Calculated properties

[HSE06] monoclinic Bi2InS4Cl [C2/m, monoclinic]: calculated direct band gap = 2.46 eV
[HSE06] triclinic AgIn2Se3I [P1, triclinic]: calculated direct band gap = 1.81 eV
[HSE06] hexagonal MnS (manganese sulfide) [P6_3/mmc, hexagonal]: calculated direct band gap = 3.23 eV
[HSE06] triclinic CuHgAlBr6 [P1, triclinic]: calculated direct band gap = 3.25 eV
[HSE06] trigonal SnTa2O6 [P-31m, trigonal]: calculated direct band gap = 3.53 eV, density = 7.48 g cm⁻³, E_hull (compound itself excluded from the hull) = 70 meV/atom
[HSE06] trigonal Tl2TiF6 [P-3m1, trigonal]: calculated direct band gap = 5.02 eV
[HSE06] tetragonal PbBiO2I (lead bismuth oxyiodide) [I4mm, tetragonal]: calculated direct band gap = 3.07 eV, density = 8.45 g cm⁻³
[HSE06] tetragonal NaSiBO4 [I-4, tetragonal]: calculated direct band gap = 7.80 eV, density = 2.77 g cm⁻³, E_hull (compound itself excluded from the hull) = -11 meV/atom
[r²SCAN] monoclinic Li2HgI4 [Pm, monoclinic]: calculated direct band gap = 1.90 eV
[HSE06] cubic K3TaSe4 [I-43m, cubic]: calculated direct band gap = 2.84 eV
[HSE06] cubic BaPtPH [P2_13, cubic]: calculated direct band gap = 1.32 eV
[HSE06] tetragonal NaBaHg2F5 [I4/mcm, tetragonal]: calculated direct band gap = 2.40 eV
[HSE06] Cs2TlRhF6 [Fm-3m]: calculated direct band gap = 4.36 eV
[r2SCAN+rVV10] monoclinic BeSn2OF4 [C2/m, monoclinic]: calculated direct band gap = 3.51 eV
[HSE06] hexagonal Th2(CN2)N2 [P6_3/mmc, hexagonal]: calculated direct band gap = 3.13 eV, calculated band gap with SOC = 3.08 eV
[HSE06] rhombohedral HgNiBr4 [R-3m, rhombohedral]: calculated direct band gap = 3.23 eV
[HSE06] monoclinic AuSc2GeTe5 [P2/m, monoclinic]: calculated direct band gap = 0.91 eV
[HSE06] trigonal BiGeSBr3 [P3m1, trigonal]: calculated direct band gap = 2.40 eV
[HSE06] PdAu2Cl4 [I4/m]: calculated direct band gap = 1.54 eV
[HSE06] tetragonal Tl2PbP4O12 [I-4, tetragonal]: calculated direct band gap = 5.53 eV
[r²SCAN] LuZnF5 [I-4]: calculated direct band gap = 5.57 eV
[HSE06] trigonal LuAgCd3Se5 [P3m1, trigonal]: calculated direct band gap = 1.56 eV
[HSE06] tetragonal MgGeN2 (magnesium germanium nitride) [I-42d, tetragonal]: calculated direct band gap = 3.96 eV [measured: MgGeN2 (Pna21): band gap 4.28 eV (film, optical transmittance)]
[r2SCAN+rVV10] orthorhombic VO2F (vanadium dioxyfluoride) [Pnma, orthorhombic]: calculated direct band gap = 2.98 eV
[HSE06] PbO [Pbcm]: calculated direct band gap = 3.62 eV, density = 8.52 g cm⁻³, E_hull (compound itself excluded from the hull) = 19 meV/atom [measured: density 9.63 g/cm³ (massicot); PbO (P4/nmm): smallest direct gap 2.84 eV (300 K, optical absorption)]
[HSE06] chalcopyrite copper indium sulfide [I-42d, tetragonal]: calculated direct band gap = 1.22 eV [measured: band gap 1.53 eV (bulk)]
[HSE06] tetragonal CsMnSb [P4/nmm, tetragonal]: calculated direct band gap = 1.40 eV
[HSE06] monoclinic Tl2Te3 (dithallium tritelluride) [Cc, monoclinic]: calculated direct band gap = 1.17 eV [measured: Tl2Te3 (C2/c): band gap 0.7 eV]
[r²SCAN] cubic Cu4TiS4 [P-43m, cubic]: calculated direct band gap = 1.77 eV
[r²SCAN] K2Ta2WO9 [Cm], no spin: calculated direct band gap = 2.57 eV
[HSE06] BaPb2P2 [P-3m1]: calculated direct band gap = 0.55 eV
[r²SCAN] monoclinic Li4Ca3(CO3)5 [C2, monoclinic]: calculated direct band gap = 5.54 eV